DFT results

NaAgGa2O4 (space group I-4); r²SCANh (remark: without LO-TO splitting); ω_max(Γ): 759 cm-1
SiS2 (space group P21/c); r²SCAN+rVV10 (remark: without LO-TO splitting); ω_max(Γ): 603 cm-1 [experimental value: SiS2 (bulk chain structure of edge-sharing tetrahedra, Ibam): highest zone-centre phonon = 630 cm⁻¹ (Raman)]
ordered Mg0.8Cd0.2Te (space group P3m1); HSEsol (remark: without LO-TO splitting); ω_max(Γ): 286 cm-1
hexagonal YInO3 (space group P63cm); r²SCANh (remark: without LO-TO splitting); ω_max(Γ): 652 cm-1 [experimental value: highest zone-centre phonon = 611 cm⁻¹ (powder, 295 K, Raman)]